GaInPAs [R3m] was studied in PET-OMat-S (machine-learned potential), where its volume equals 25.1 Å³/atom.
Within PBEsol, Cu3Ni2(10-11) [R-3m] (8.6 Å thin film) is found to have a density of states within about 0.2 eV of the Fermi level of 0.891 states/eV per atom.
A neutral P-site vacancy (V(P)) (next to 2 Al and 2 Ga) in Al2GaIn2P5 [Cm] (supercell of 30 atoms) was studied in PBE (remark: doubtful), where its net spin moment of the cell equals 0.331 μB and its largest spin moment on one atom equals 0.042 μB.
Within PET-OMat-S (machine-learned potential), CoSn2 [I4/mcm] is found to have a formation energy of -0.07 eV/atom.
Within vdW-DF-cx, Au3La(0001) [P6_3/mmc] (4.7 Å thin film) (remark: doubtful: it includes the strain energy of another functional's geometry) is found to have a surface energy of 1.44 J/m2.
A neutral O-site vacancy (v(O)) (next to 1 Se and 2 V) in VSeO4 [P2_1/c] (supercell of 48 atoms) was studied in r²SCAN, where its mean outward shift of the defect site's first shell of neighbours equals -0.033 Å and its largest shift of a host atom equals 0.223 Å.
Within MACE-MPA-0 (machine-learned potential), the (110) surface of B2 RhAl [Pm-3m] (6.4 Å film) is found to have a surface energy of 1.87 J/m2.
Within r²SCAN, a sheet of ordered GaTe0.5Se0.5 is found to have an electron affinity of 3.71 eV.
Within r²SCAN, B1 HfN is found to have a density of states within about 0.4 eV of the Fermi level of 0.292 states/eV per atom, a shear modulus (Hill average) of 167.5 GPa, a Young's modulus (Hill average) of 419.9 GPa, an elastic constant C11 of 621.0 GPa, an elastic constant C12 of 115.2 GPa and an elastic constant C44 of 126.4 GPa. In experiments on HfN (Fm-3m), the shear modulus is 174 GPa (rock salt), the Young's modulus is 420 GPa (ceramic, 298 K, 5% porosity), the C11 is 679 GPa (295 K, neutron scattering), the C12 is 119 GPa (295 K, neutron scattering) and the C44 is 150 GPa (rock salt).
A sheet of BiTeI [P3m1] (1-layer-thick film) was studied in PBE+D3(BJ), where its mean distance to the nearest neighbour equals 3.116 Å, its height between the outermost atoms equals 3.823 Å and its lattice constant a equals 4.333 Å.
Within PBEsol, scheelite ZrGeO4(001) (5.3 Å thin film) is found to have a mean distance to the nearest neighbour of 1.832 Å, a distance between the film's outermost nuclei of 4.364 Å and a shortest distance between two atoms of 1.783 Å.
Within PBE, antiperovskite PbCa3O is found to have a formation energy of -1.56 eV/atom.
The (100) surface of FeCoAs2 [Pmn21] (10.2 Å film) was studied in PBEsol (remark: doubtful), where its mean distance to the nearest neighbour equals 2.270 Å, its distance between the film's outermost nuclei equals 8.640 Å and its shortest distance between two atoms equals 2.228 Å.
A neutral O interstitial defect (O(i)) in Al2InP2As [P3m1] (supercell of 24 atoms) was studied in r²SCAN, where its calculated widest gap near the Fermi level equals 1.499 eV and its calculated gap between filled and empty levels equals 1.499 eV.
CuCoGeSi(010) [Pmc2_1] (17.2 Å thin film) was studied in PBEsol, where its work function equals 4.08 eV.
Substitutional Ta on the Mo site (Ta(Mo)) in ordered W0.5Mo0.5O3 [P4cc] (substituted fraction x = 1/4) was studied in PBEsol (remark: doubtful: the cells may differ in a second way, such as a distortion that only some of them made, so their differences needn't come from the stated change), where its lattice constant a equals 5.322 Å and its change in volume per atom equals 4.341 %.
Within r²SCAN, a sheet of ZrBaTe6 [Amm2] (2-layer-thick film) (remark: doubtful) is found to have a work function of 4.48 eV.
Within PBEsol, IrNiGe(001) [P4/nmm] (18.3 Å thin film) is found to have a density of states within about 0.2 eV of the Fermi level of 0.855 states/eV per atom.
Within PBEsol, the (10-10) surface of hcp Zn [P63/mmc] (11.5 Å film) (remark: doubtful: it includes the strain energy of another functional's geometry) is found to have a surface energy of 0.90 J/m2. Measurements on Zn (P63/mmc) find a mean surface energy of 0.83 J/m² (solid-vapor, at the melting point).
A sheet of MoSeTe [P-3m1] (2-layer-thick film) was studied in PBE+D2, where its ionization energy equals 4.13 eV.
Al3P2As [Imm2] was studied in WC, where its hole mass (harmonic mean over directions) equals 0.300 m_e.
Al3GaIn2Sb6 [C2] was studied in PBE, where its volume equals 32.1 Å³/atom.
Within SCAN, ZrGe2SiO8(010) [Cmmm] (9.6 Å thin film) is found to have an electron affinity of 4.81 eV.
Within PBE, ordered Mg0.25Zn0.75Se [Pm-3m] is found to have a volume of 19.8 Å³/atom.
Pt2Cu3 [R-3m] was studied in PBEsol, where its lattice constant a equals 2.666 Å, its lattice constant c equals 31.90 Å, its density equals 14.73 g/cm³, its mean distance to the nearest neighbour equals 2.551 Å and its shortest distance between two atoms equals 2.497 Å.
Within PBE, substitutional Zr on the Sc site (Zr(Sc)) in Fe2BiScO6 [R3] (substituted fraction x = 1/4) (remark: not the ground state) is found to have a density of states within about 0.4 eV of the Fermi level of 0.294 states/eV per atom, a spin polarisation near the Fermi level of -46.69 %, a net spin moment of the cell of 39 μB and a largest spin moment on one atom of 3.656 μB.
Neutral antisite Nb on the Mo sublattice (Nb(Mo)) (site 2 of 3) in Mo3NbS7Se [P3m1] (36-atom supercell, elemental reference states) was studied in PBE+D3(BJ), where its formation energy equals -0.54 eV.
Within r²SCAN, Hg3Cd2Se2Te3(010) [Cm] (4.6 Å thin film) is found to have a surface energy of 0.17 J/m2.
A sheet of GeSb2Te4 [R3m] (2 layers) was studied in LAK (remark: doubtful), where its ionization energy equals 5.17 eV.
Within MACE-MPA-0 (machine-learned potential), AlRhTa2O8 [Imm2] is found to have an elastic Debye temperature of 504.2 K.
As substituting for Te (site 3 of 3) in Mo2STe3 [P3m1] (1 in 12) was studied in r2SCAN+rVV10, where its lattice constant a equals 3.437 Å, its lattice constant c equals 13.57 Å, its mean distance from the doped site to its 3 nearest neighbours equals 2.585 Å and its change in volume per atom equals -1.542 %.
Within PBEsol, TaNbBi2 [Pc] is found to have a formation energy of 0.46 eV/atom.